Calculated properties

DFT (PBE) run on Nb2STa6Zr [P4/nmm], nonmagnetic calculation finished: heat of formation = -0.3 eV atom⁻¹
DFT (r2SCAN) run on KLiFeS2 [Cm] finished: maximum magnetic moment on an individual atom = 3.30 μ_B, net magnetization = 0.00 T, ferromagnetic stabilization energy relative to the lowest competing magnetic order = -43 meV per magnetic atom
hybrid DFT (HSE06) run on Cs3HgKSe3 [P31c] finished: theoretical Eg (direct) = 2.57 eV
r²SCAN+D4 run on (PCl3)(P4O9) [R3] finished: atomic volume = 20 Å³/atom
DFT (r2SCAN) run on BLiMo2O8 [Pc] finished: theoretical Eg (direct) = 2.69 eV
PBEsol against the same mixture run on Li7Rh [Pmna], compare: mixture finished: energy above the competing phase assemblage at the GGA-PBEsol level = 33 meV/atom
r²SCAN+U run on CsF6NiV [Imma] finished: heat of formation = -2.9 eV atom⁻¹
DFT (r2SCAN) run on WCoB [P-62m], no spin finished: atomic volume = 10 Å³/atom [experiment: WCoB (Pnma): volume 10.20 Å³/atom (diffraction)]
PBE+U run on CdMnO6V2 [P21/m] finished: total magnetic moment per atom = 0.7 μB per atom
DFT (PBE) run on B6CaNb2 [P6/mmm] finished: heat of formation = -0.6 eV atom⁻¹
DFT (r2SCAN) run on CoFeO4V [Imma] finished: heat of formation = -1.9 eV atom⁻¹
a learned potential, quasi-harmonic to first order, on a structure that the potential relaxed and DFT didn't run on zinc-blende MgSe [F-43m] finished: orientationally averaged coefficient of linear thermal expansion α at 300 K from a machine-learned interatomic potential = 5.4 10⁻⁶/K, MLIP-predicted mean CLTE, 300 K to 1000 K = 6.2 10⁻⁶/K, Grüneisen γ (300 K, ML potential) = 0.57, constant-volume temperature derivative of pressure at 300 K from a machine-learned force field = 0.83 MPa/K, αa(300 K) from a machine-learned interatomic potential = 5.4 10⁻⁶/K, linear thermal expansivity parallel to b at T = 300 K (machine-learned force field) = 5.4 10⁻⁶/K
DFT (r2SCAN) run on GaInNi3Se2 [R-3m] finished: density = 7.66 g/cm3, decomposition energy ΔEd (compound minus competing phases) = 120 meV/atom, cohesive energy (E_coh) = 3.81 eV atom⁻¹, electronic density of states at the Fermi level N(EF) = 0.44 per eV per atom
DFT (r2SCAN) run on CaFe2OS2 [Pmmn] finished: total magnetic moment per atom = 0.0 μB per atom
DFT (r2SCAN) run on copper indium selenide [P3m1] finished: density = 6.26 g/cm3, decomposition energy ΔEd (compound minus competing phases) = 110 meV/atom, cohesive energy (E_coh) = 3.29 eV atom⁻¹ [experiment: CuInSe2 (I-42d): density 5.75 g/cm³, cohesive energy 3.239 eV per atom (heat of atomization)]
DFT (r2SCAN) run on disilver selenide [Cmcm], nonmagnetic calculation finished: atomic volume = 23 Å³/atom [experiment: Ag2Se (P212121): volume 19.86 Å³/atom (290 K, diffraction)]
PBE0 run on HeO2Si [Ima2] finished: heat of formation = -2.2 eV atom⁻¹
DFT (r2SCAN) run on Be3Co [Fm-3m] finished: total magnetic moment per atom = 0.0 μB per atom
r²SCAN+U with independent particles and HSE06's gap, where absorption reaches 1 per μm run on zinc-blende cobaltous oxide [F-43m], gap: HSE06, wavelength: 589, thickness: 500 (remark: by direct transitions alone, 0.92 eV above the indirect gap) finished: photon energy at α = 1 × 10⁴ cm⁻¹ = 3.28 eV
r²SCAN+U run on RaCrF4 [I4/mcm] finished: heat of formation = -3.4 eV atom⁻¹
r²SCAN+rVV10 run on Rb2Pt3O8 [Pmma] finished: theoretical Eg (direct) = 0.16 eV
r²SCAN+D4 run on CCl2NP [Pnma] finished: theoretical E_gap = 3.8 eV
DFT (r2SCAN) run on HgLi2O2 [I4/mmm] finished: theoretical Eg (direct) = 3.56 eV
DFT (r2SCAN) run on Ba2Ru3Zn14 [R-3m] finished: atomic volume = 17 Å³/atom